{"formula": "WTi3Se5TeS2", "sg": "P3m1", "case": "+1.5% shear, axes [1-100] and [0001]", "xc": "LDA", "D(E) averaged from about 0.4 eV below to about 0.4 eV above EF [states/eV per atom]": 0.449}
{"formula": "CsCl-type HgMn", "sg": "Pm-3m", "xc": "SCAN", "D(E) averaged from about 0.4 eV below to about 0.4 eV above EF [states/eV per atom]": 0.425, "maximum local spin moment [Bohr magnetons]": 3.979, "experimental value": "ordered moment 3.9 μB (for Mn, neutron diffraction)"}
{"formula": "CrSb2", "sg": "Fdd2", "case": "+3% isotropic strain within the (010) plane", "xc": "LDA", "D(E) averaged from about 0.4 eV below to about 0.4 eV above EF [states/eV per atom]": 0.374, "maximum local spin moment [Bohr magnetons]": 3.209, "experimental value": "unstrained CrSb2 (orthorhombic marcasite, Pnnm): ordered moment 1.9 μB (for Cr, neutron diffraction)"}
{"formula": "W3ReSe2Te6", "sg": "Pm", "xc": "PBE+D3(BJ)", "D(E) averaged from about 0.4 eV below to about 0.4 eV above EF [states/eV per atom]": 0.349}
{"formula": "LaMnZn2", "sg": "P4/mmm", "case": "opposite spins on successive (001) layers", "xc": "PBEsol", "D(E) averaged from about 0.4 eV below to about 0.4 eV above EF [states/eV per atom]": 0.787, "maximum local spin moment [Bohr magnetons]": 3.391, "energy difference ΔE with respect to the ferromagnetically initialised state [meV per Mn atom]": 10.61}
{"formula": "MgCu2O3", "sg": "P4mm", "case": "3 GPa", "xc": "r2SCAN+rVV10", "remark": "doubtful", "D(E) averaged from about 0.4 eV below to about 0.4 eV above EF [states/eV per atom]": 0.301}
{"formula": "VNbO4", "sg": "P-421m", "xc": "PBEsol", "D(E) averaged from about 0.4 eV below to about 0.4 eV above EF [states/eV per atom]": 0.381, "spin polarization near the Fermi level [%]": 74.77, "maximum local spin moment [Bohr magnetons]": 1.613}
{"formula": "Co3Ni2Si10", "sg": "C2/m", "case": "+0.75% shear, axes [010] and [001]", "xc": "LDA", "D(E) averaged from about 0.4 eV below to about 0.4 eV above EF [states/eV per atom]": 0.207, "elastic strain energy [meV/atom]": 0.160, "σ_shear [GPa]": 0.553}